First-principles data

Within r2SCAN, NaCoBeH6 (P3m1) (remark: without LO-TO splitting) is found to have a highest phonon wavenumber at q = 0 (without LO–TO splitting) of 1951 cm-1.
Within r2SCAN, KC4N3 (P-1) (remark: without LO-TO splitting) is found to have a highest phonon wavenumber at q = 0 (without LO–TO splitting) of 2287 cm-1.
Within r²SCAN+rVV10, NaTl2TaTe4 (I-42m) (remark: without LO-TO splitting) is found to have a highest phonon wavenumber at q = 0 (without LO–TO splitting) of 217 cm-1.
Experimentally, LiCoO2 (rhombohedral layered, R-3m) has a highest zone-centre phonon of 595 cm⁻¹ (Raman spectroscopy). LiCoO2 (P63/mmc) was studied in r²SCAN+U (remark: without LO-TO splitting), where its highest phonon wavenumber at q = 0 (without LO–TO splitting) equals 685 cm-1.
Within r2SCAN, Ca2P2O7 (C2/m) (remark: without LO-TO splitting) is found to have a highest phonon wavenumber at q = 0 (without LO–TO splitting) of 1105 cm-1.
Within r²SCAN+rVV10, RbLiSe (P4/nmm) (remark: without LO-TO splitting) is found to have a highest phonon wavenumber at q = 0 (without LO–TO splitting) of 363 cm-1.
Within r2SCAN, Ra2YPaO6 (Fm-3m) (remark: without LO-TO splitting) is found to have a highest phonon wavenumber at q = 0 (without LO–TO splitting) of 758 cm-1.
TaOCl2 (C2/m) was studied in r2SCAN (remark: without LO-TO splitting), where its highest phonon wavenumber at q = 0 (without LO–TO splitting) equals 444 cm-1.